First-principles data

Within HSE12s, SrCaRh4Sn4 in Cmmm (+3% uniaxial strain along [001]) is found to have a density of states within about 0.2 eV of the Fermi level of 0.344 states/eV per atom, an energy relative to the unstrained cell of 7.629 meV/atom and a uniaxial stress, positive in tension of 3.362 GPa.
ordered Sc0.25Ga0.5Al0.25N in #65 was studied in WC, where its calculated smallest direct gap equals 0.434 eV.
Within r2SCAN, ordered Hf0.5Ti1.5GaN in #156 is found to have a density of 7.500 g/cm³, a mean distance to the nearest neighbour of 2.276 Å, a lattice constant a of 3.056 Å, a lattice constant c of 13.40 Å and a mean distance from the Ti site to its 3 nearest neighbours of 2.091 Å.
infinite-layer SrCuO2 in P4/mmm (+0.75% uniaxial strain along [100]) was studied in HSEsol (remark: without LO-TO splitting), where its highest zone-center phonon equals 547 cm-1. In the lab, unstrained SrCuO2 (Cmcm) shows a highest zone-centre phonon of 580 cm⁻¹ (single crystal, polarized far-infrared reflectivity fit).
Hf2MoAu in #123 was studied in PET-MAD-S 1.6 (machine-learned potential), where its formation energy equals -0.40 eV/atom.
WGe2 in #139 ((001) in-plane biaxial strain of +1%) was studied in r2SCAN, where its lattice constant a equals 3.356 Å, its lattice constant c equals 8.145 Å, its density equals 11.91 g/cm³, its mean distance to the nearest neighbour equals 2.668 Å, its shortest distance from W to its first shell of neighbours equals 2.716 Å and its longest distance from W to its first shell of neighbours equals 2.751 Å. In the lab, WGe2 (MoSi2 type, I4/mmm) shows a = 3.337, c = 8.276 Å (W-rich limit of homogeneity range, quenched from 77 kbar synthesis, X-ray powder diffraction). In the lab, unstrained WGe2 (MoSi2 type, I4/mmm) shows a density of 12.1 g/cm³ (X-ray density, Ge-rich limit of homogeneity range, X-ray powder diffraction).
Within PBEsol, CrHfAs2 in #164 ((0001)-plane biaxial strain: +2%, cell clamped out of plane) is found to have a density of states within about 0.4 eV of the Fermi level of 0.493 states/eV per atom, a highest zone-centre vibration of the computed cell of 247.3 cm⁻¹, a largest spin moment on one atom of 2.666 μB, an energy relative to the unstrained cell of 10.91 meV/atom and a mean in-plane stress, positive in tension of 4.734 GPa.
Within r2SCAN, Cd2Mg3ZnTe6 in #1 is found to have an electron effective mass of 0.16 m_e.
Zn3Cd2In2S8 in #22 ((001)-plane biaxial strain: -3.6%, cell clamped out of plane) was studied in PBEsol, where its calculated smallest direct gap equals 1.423 eV.
MgZnCuInS4 in #82 was studied in r2SCAN-L, where its volume equals 21.2 Å³/atom.
Within r2SCAN, TiSn in #62 is found to have a calculated band gap of 0.00 eV.
Within SOGGA, MgVO3 in #63 is found to have a volume of 13.8 Å³/atom. In the lab, MgVO3 (Cmmm) shows a volume of 13.88 Å³/atom (diffraction).